Simulation summary

At the r2SCAN+rVV10 level, Rb2(IO3)(NO3) (Cm) shows a volume of 17 Å³/atom.
According to r2SCAN, RhSbTe (Pca21) has a volume of 22 Å³/atom.
According to r2SCAN, cubic Ba₂PdTiO₆ (Fm3̄m) has a volume of 13 Å³/atom.
At the r2SCAN level, trigonal ordered Ba₀.₅Sr₀.₅In₂P₂ (P3̄m1) shows a volume of 27 Å³/atom.
At the r2SCAN level, CsCdF3 (P63/mmc) shows a volume of 22 Å³/atom.
According to r2SCAN, Cs2(N3)(OH) (Pnma) has a volume of 21 Å³/atom.
At the PBEsol level, SrBi2O2F4 (I4/mmm) shows a volume of 15 Å³/atom.
According to r2SCAN, hexagonal V₂BS (P6₃/mmc) has a volume of 12 Å³/atom.
According to r2SCAN, B2 CoAl (Pm-3m) has a volume of 11 Å³/atom.
At the HSE06 level, orthorhombic Cu₂SiS₃ (Imm2) shows a volume of 18 Å³/atom.
According to r2SCAN, monoclinic RbSeO₂F (Cm) has a volume of 18 Å³/atom.
According to PBEsol, cubic LiPt₂Zn (Fm3̄m) has a volume of 13 Å³/atom.
At the r2SCAN level, CaBi (Fm-3m) shows a volume of 35 Å³/atom.
At the r2SCAN level, orthorhombic WIrPt (Pnma) shows a volume of 15 Å³/atom.
According to r2SCAN+rVV10, monoclinic CuSnTaS₅ (P2₁/m) has a volume of 21 Å³/atom.
Measurements on CdTlSb (Pnma) find a volume of 28.34 Å³/atom (diffraction). At the r2SCAN level, tetragonal CdTlSb (P4/nmm) shows a volume of 30 Å³/atom.
In experiments on Bi4Ti3O12 (Fmmm), the volume is 12.97 Å³/atom (diffraction). At the r2SCAN level, monoclinic bismuth titanate (Cc) shows a volume of 13 Å³/atom.
According to r2SCAN, monoclinic Lu₅Ir₂Si₂Te₄ (Pm) has a volume of 25 Å³/atom.
According to PBEsol, trigonal NbPb₄Se₂ (P3m1) has a volume of 26 Å³/atom.
At the r2SCAN level, orthorhombic SrNdInO₄ (Cmc2₁) shows a volume of 15 Å³/atom.
According to r2SCAN, tetragonal MgRu₂Si₂ (I4/mmm) has a volume of 16 Å³/atom.
In the lab, C4H5O2N3 (P1) shows a volume of 9.69 Å³/atom (105 K, diffraction). According to r2SCAN+D4, C4H5O2N3 (P1) has a volume of 9 Å³/atom.
At the r2SCAN level, Na8Ga26N25 (P3m1) shows a volume of 14 Å³/atom.
According to r2SCAN, tetragonal LiCdPSe₄ (I4̄) has a volume of 27 Å³/atom.